Compound	Symmetry	Case	Theory	Remark	Result	lab value
Cs2Pb2O3	R-3m	gap: HSE06, wavelength: 589, thickness: 500	r2SCAN+rVV10 with independent particles and HSE06's gap, where absorption reaches 1 per μm	-	optical absorption edge taken at α = 1 μm⁻¹ 2.00 eV	-
TaCuK2Se4	Fddd	-	r2SCANh	-	volume per atom 29.6 A^3/atom	volume = 28.92 Å³/atom (293 K, diffraction)
Bi3O4I	P4/mmm	-	r2SCAN+D4	-	mass per unit volume 8.91 g/cm3; E_hull (compound itself excluded from the hull) 11 meV/atom	-
LiMnF4	P1	gap: HSE06, wavelength: 589, thickness: 500	r2SCAN+U with independent particles and HSE06's gap, at long wavelengths	-	zero-frequency IPA refractive index n(0) 1.34; zero-frequency birefringence at the independent-particle level 0.021	-
YSCl	Pmmn	-	G₀W₀@r2SCAN (with r2SCAN's spin-orbit coupling added)	-	calculated spin-orbit-corrected G0W0 minimum direct gap 4.76 eV; calculated energy difference between the lowest direct and fundamental quasiparticle gaps (G₀W₀ including spin–orbit coupling) 0.00 eV	-
CdCl2	P63mc	-	r2SCAN+rVV10	-	mass per unit volume 4.12 g/cm3; E_hull (compound itself excluded from the hull) -134 meV/atom; E_coh 2.75 eV per atom	CdCl2 (CdCl2 type, R-3m): cohesive energy = 178.2 kcal/mol; CdCl2 (R-3m): density = 4.05 g/cm³ (given as relative density)
Pt7Y8As5	P4/mmm	-	r2SCAN meta-GGA	-	mass per unit volume 9.38 g/cm3; E_coh 5.77 eV per atom; electronic density of states at the Fermi level N(E_F) 0.46 per eV per atom	-
PrMg5Pt3	Amm2	-	r2SCAN meta-GGA	4f moments left out	net magnetization 0.00 Bohr magnetons per atom	-
HfOS	P3m1	-	r2SCAN+rVV10	-	net magnetization 0.00 Bohr magnetons per atom	-
NiPS3	C2/m	-	r2SCAN meta-GGA	-	E_form -0.42 eV per atom	-
Sb2SeS2	P21	-	HSE06 hybrid DFT	-	calculated smallest direct band-gap energy E_g,dir 1.86 eV	Sb2SeS2 (alloy, Pnma): band gap = 1.42 eV (film, optical transmission)
NaLaS2	R3m	-	HSE06 hybrid DFT	-	calculated smallest direct band-gap energy E_g,dir 3.58 eV	-
AuLi3S2	Ibam	-	GGA-PBE	-	net magnetization 0.00 Bohr magnetons per atom	-
C3H5N3S2	P1	-	r2SCAN+D4	-	mass per unit volume 1.35 g/cm3; E_hull (compound itself excluded from the hull) 316 meV/atom	-
PaFr2OF5	I4mm	-	r2SCAN meta-GGA	-	high-frequency dielectric constant ε_∞ (r2SCAN) 2.29	-
AlCd2PN4	I-4	-	r2SCANh	-	E_form -0.64 eV per atom	-